Calculated properties

Crystal, Space group, Case, Method, Remark, Result, expt.
Ba₂GaTaO₆, "Fm-3m, cubic", "substitutional sodium impurity at the barium site, substituted fraction x = 1/8", r²SCAN, -, calculated widest gap near the Fermi level 4.487 eV; calculated gap between filled and empty levels 0.000 eV, -
Bi₂TaNbO₈, "Pm, monoclinic", -, PBEsol, -, density 8.152 g/cm³; mean distance to the nearest neighbour 2.046 Å; lattice constant a 4.560 Å; lattice constant b 3.213 Å; lattice constant c 11.40 Å; β of the conventional cell 90.11 °, -
Ba₂ZrSnO₆, "Fm-3m, cubic", "neutral zirconium-on-barium antisite, supercell size: 40 atoms", LDA, "doubtful: the moment doesn't fit the electron count, so bands are partly filled on this k-mesh", net spin moment of the cell 1.201 μB; largest spin moment on one atom 0.665 μB, -
FeMn(110) slab, "Pm-3m, cubic", 5.9 Å thick film, MS2, -, net magnetic moment 2.5 μB per atom, -
Ga2AlAs3, Imm2, "(010) surface, 18.1 Å film", HSE06@PBE, -, calculated smallest direct gap 1.877 eV, -
Hf₂Te₃S₃, "Pm, monoclinic", -, PBE+D3(BJ), -, lattice constant a 5.866 Å; lattice constant b 3.682 Å; lattice constant c 9.580 Å; density 6.851 g/cm³; mean distance to the nearest neighbour 2.551 Å; β of the conventional cell 101.7 °, -
BN, -, "neutral B vacancy in a sheet, 32-atom cell", PBE, -, ionization potential 5.9 eV, -
orthorhombic PtSi, "Pnma, orthorhombic", "neutral silicon vacancy defect, -2% biaxial (001) strain, 32-atom supercell, Pt-rich conditions", PBE, doubtful: it includes the strain energy of another functional's geometry, formation energy -1.1 eV, -
GeSi₅(100) slab, "Imm2, orthorhombic", "H-passivated thin film, t = 3.9 Å", LDA, -, ionization potential 5.2 eV, -
Ti₃CN₂, "P-3m1, trigonal", -, PBEsol, -, volume 9 Å³ per atom, -
hcp Cd, "P6₃/mmc, hexagonal", -, PBEsol, -, volume 21 Å³ per atom, volume 21.59 Å³/atom (diffraction)
ZnSiTe₃, "R3m, rhombohedral", -, LDA, -, density of states within about 0.2 eV of the Fermi level 0.502 states/eV per atom, -
WMoSeTe3, P3m1, "neutral W-on-Se antisite, 24-atom cell", rev-vdW-DF2, -, calculated widest gap near the Fermi level 0.274 eV; calculated gap between filled and empty levels 0.000 eV, -
Hg₄ZnSe₅(11-20) slab, "R3m, rhombohedral", 8.5 Å thick film, PBEsol, -, ionization potential 5.4 eV, -
maslovite (PtBiTe), -, "(001) surface, 13.5 Å thick film", PBE, -, density of states within about 0.2 eV of the Fermi level 0.407 states/eV per atom, -
ZnCdNi₄O₈, "F-43m, cubic", -, LDA, -, formation energy -1.2 eV per atom, -
InGaSSe, "P3m1, trigonal", -, HSE06@PBE, -, calculated band gap 1.4 eV, -
Al₅GaSb₆(010) slab, "Cm, monoclinic", 6.6 Å thick film, PBE+D3(BJ), -, ionization potential 4.7 eV, -
In₆Te₄SeS, "Cm, monoclinic", -, PBE+D3(BJ), -, hole mass (harmonic mean over directions) 0.253 m_e; energy of mixing from In6Se5S and In6Te5S in the Cm structure 6.092 meV/atom, -
Cd₂SeTe, "P3m1, trigonal", -, PBE, -, calculated band gap 0.2 eV, -
GeSi₁₁, "Cm, monoclinic", "neutral silicon vacancy defect (site 3 of 11), supercell size: 36 atoms", PBEsol, doubtful, net spin moment of the cell 0.498 μB; largest spin moment on one atom 0.084 μB, -
Sc₄Sb₄Se₈Te₃S, -, 2D slab, LDA, doubtful: it includes the strain energy of another functional's geometry, energy of mixing from ScSbSe2Te and ScSbSe2S as such sheets -2.257 meV/atom, -
Zn₂PI, -, 2D slab, LDA, doubtful, electron affinity 2.9 eV, -
Al₂InGa₂Sb₅, "C2, monoclinic", -, PBEsol, -, mean electron effective mass 0.03 electron masses, -
InGa₂N₃, "P6₃mc, hexagonal", "substitutional aluminum impurity at the gallium site (site 2 of 2), substituted fraction x = 1/12", HSE06@PBE, -, calculated widest gap near the Fermi level 1.721 eV; calculated gap between filled and empty levels 1.721 eV, -
chalcopyrite CuGaSe₂, -, "neutral interstitial selenium, pure-element reservoirs, 32-atom supercell", PBEsol+D3, doubtful: it includes the strain energy of another functional's geometry, formation energy 2.2 eV, -
InGa7As8, P1, -, PBEsol, -, lattice constant a 4.026 Å; lattice constant b 7.767 Å; lattice constant c 12.55 Å, -
MgZn₂S₃, "Cm, monoclinic", "neutral zinc vacancy defect (site 2 of 4), pure-element reservoirs, 36-atom supercell", r2SCAN+D3(BJ)-ATM, doubtful: it includes the strain energy of another functional's geometry, formation energy 4.9 eV, -
NaCd₂Ga, "F-43m, cubic", -, MACE-MPA-0 (machine-learned potential), -, volume 23 Å³ per atom, -
InAlS₃(11-20) slab, "R3c, rhombohedral", 12.6 Å thick film, PBE+D3, -, ionization potential 6.1 eV, -
BiSb₃S₃Te₃, "Cm, monoclinic", "2D slab, 2-layer-thick film", HSE06@PBE, "doubtful: the step to a band edge, which was taken from another method's bands, may not hold here", electron affinity 3.9 eV, -
WMoSi₄(110) slab, "P4/mmm, tetragonal", 9.0 Å thick film, PW91, doubtful: it includes the strain energy of another functional's geometry, surface energy 2.2 J/m², -